monoclinic hafnium(IV) oxide in P2₁/c by HSE06@PBE → calculated largest gap near EF 5.812 eV, calculated energy gap between occupied and unoccupied states 5.812 eV; vs measured: band gap 6.0 eV (monoclinic, approximate)
ordered Sc₀.₅In₀.₅N in Pmm2, C substitutional on N (site 5 of 6), x_C = 16.7% by DFT (PBEsol) → calculated largest gap near EF 0.293 eV, calculated energy gap between occupied and unoccupied states 0.000 eV
Cu₂GaAlO₄ in P-3m1 by HSE06+D3(BJ) → calculated largest gap near EF 2.664 eV, calculated energy gap between occupied and unoccupied states 2.664 eV; vs measured: CuAl0.5Ga0.5O2 (alloy, R-3m): band gap 2.84 eV (optical absorption)
Ga₅Al₂Sb₇ in Imm2, neutral Ga vacancy (site 2 of 3), 28-atom simulation cell by hybrid DFT (HSE06) → calculated largest gap near EF 0.550 eV, calculated energy gap between occupied and unoccupied states 0.000 eV
WMoS2Se2 in P-6m2 by hybrid DFT (HSE06) → calculated largest gap near EF 1.381 eV, calculated energy gap between occupied and unoccupied states 1.381 eV; vs measured: WMoS2Se2 (alloy, P63/mmc): optical gap 1.74 eV (nanostructure, UV-Vis absorbance)
ordered CdS₀.₆Se₀.₄ in Cm, Bi substitutional on Se (site 2 of 2), x_Bi = 16.7% by DFT (r2SCAN) (remark: doubtful) → calculated largest gap near EF 0.377 eV
InAl3P2As2 in Pm, Sn substituting for P (next to 3 Al and 1 In), under +2.4% of biaxial strain in the (001) plane ({0001} on the underlying hexagonal axes), 1 in 8 by DFT (PBE) (remark: doubtful: the moment doesn't fit the electron count, so bands are partly filled on this k-mesh) → calculated largest gap near EF 0.730 eV, calculated energy gap between occupied and unoccupied states 0.000 eV
rock-salt lithium chloride, neutral native Li interstitial, 54-atom simulation cell by DFT (r2SCAN) → calculated largest gap near EF 7.108 eV, calculated energy gap between occupied and unoccupied states 0.000 eV; vs measured: undoped LiCl (rock-salt, Fm-3m): band gap 9.5 eV (approximate)